Simulation summary

[RPBE] CsCl-type GaNi: volume = 12.8 Å³ per atom; vs experiment: volume 12.02 Å³/atom (diffraction)
[PBE0@PBE] 2H-WS2: calculated band gap E_g = 2.12 eV; vs experiment: band gap 1.4 eV (indirect, bulk)
[PBEsol] Li7TaO6 in R3, -1.5% uniaxial strain along [1-100]: hole conductivity effective mass (directional harmonic mean) = 1.143 m_0, energy relative to the unstrained structure = 0.968 meV per atom, stress along the uniaxial loading direction (positive for tension) = -1.973 GPa
[PBE] ordered Bi2S1.5Te1.5, freestanding sheet: electron effective mass m* = 0.12 m_0
[GFN1-xTB (tight binding)] hexagonal ordered WS1.5Se0.5 in P-6m2, P-6m2-ordered, unlike-pair fraction 15%: configurational energy (P3m1 ordering taken as zero) = -5.163 meV per atom
[MS2] trigonal GeBi4Te7 in P-3m1 (remark: doubtful: it includes the strain energy of another functional's geometry): formation energy per atom = -0.18 eV/atom; vs experiment: formation enthalpy -0.165 eV/atom
[PBEsol] orthorhombic Fe3Pt4Ni5 in Amm2, +1.5% (010) biaxial strain: magnetic moment per atom = 1.17 μB/atom
[PBEsol] Be2Si in Fm-3m, +0.5% biaxial strain in the (001) plane: density ρ = 2.100 g/cm^3, average nearest-neighbour interatomic distance = 2.279 Å, shortest Si–neighbor distance in the first coordination shell = 2.279 Å, maximum distance from Si to its first-shell neighbors = 2.279 Å, strain perpendicular to the (001) plane = -0.638 %